MACE-MPA-0 (machine-learned potential) gives W3GeSi5 [Fmm2, No. 42] (under uniaxial strain of -2% in the [001] direction) a V/N of 13.6 Å^3/atom. rev-vdW-DF2 predicts that PtTe [R-3m, No. 166] has a V/N of 23.2 Å^3/atom. As measured, it has a volume of 22.65 Å³/atom (diffraction). PBE+D3(BJ) gives MoSSe [P-6m2, No. 187] (under biaxial strain of -0.8% in the (0001) plane) a minimum optical phonon frequency ω_min at the Γ point (imaginary modes negative) of 34.80 cm^-1. HSE06 gives zinc-blende InAs (under biaxial strain of -3% in the (001) plane) a calculated smallest direct gap of 0.475 eV. Measurements on unstrained InAs (zinc blende, F-43m) find a band gap of 0.36 eV. PBEsol predicts that Mo [Im-3m, No. 229] (initial structure: BCC) has a unit-cell edge length a of 3.130 Å, a mass per unit volume of 10.39 g/cm^3, a mean nearest-neighbor separation of 2.710 Å and a shortest Mo nearest-neighbor distance of 2.710 Å. In experiments on it, a = 3.146 Å (X-ray powder camera) and the density is 10.2 g/cm³ (bcc, 298 K). PBEsol predicts that Ni2MnGa [Fm-3m, No. 225] (under biaxial strain of +3% in the (111) plane) has a calculated energy band gap of 0.00 eV. Measurements on unstrained Ni2MnGa (phase not stated) find a band gap of 0 eV (metallic, no gap). LDA gives Ta3Nb3C2B4 [P-3m1, No. 164] a density of electronic states g(E) within roughly 0.4 eV on either side of the Fermi level of 0.321 states/eV per atom. PBE gives NaMgBO3 [C2/c] (+0.5% uniaxial strain along [100]) a minimum optical phonon frequency ω_min at the Γ point (imaginary modes negative) of 48.30 cm^-1, an average electronic part of the relative permittivity of 2.704 and a n∞ (orientational average) of 1.644. HSE03 gives MgSiAs2 [Pna21, No. 33] a calculated smallest direct gap of 2.121 eV. Experiment gives MgSiAs2 (I-42d) an optical gap of 1.83 eV (at an unstated temperature). r2SCAN gives TiNbO4 [Cmmm, No. 65] (remark: doubtful: it includes the strain energy of another functional's geometry) a ΔEf of -3.04 eV atom⁻¹. PBEsol gives B2 AgZn (under uniaxial strain of +2.25% in the [110] direction) (remark: doubtful: the k-mesh, or the interpolation on it, may be too coarse) a V/N of 15.2 Å^3/atom. In the lab, unstrained AgZn (Pm-3m) shows a volume of 15.72 Å³/atom (diffraction). vdW-DF-cx gives SrTiNi2Sb2 [R3m, No. 160] a density of electronic states g(E) within roughly 0.2 eV on either side of the Fermi level of 0.253 states/eV per atom.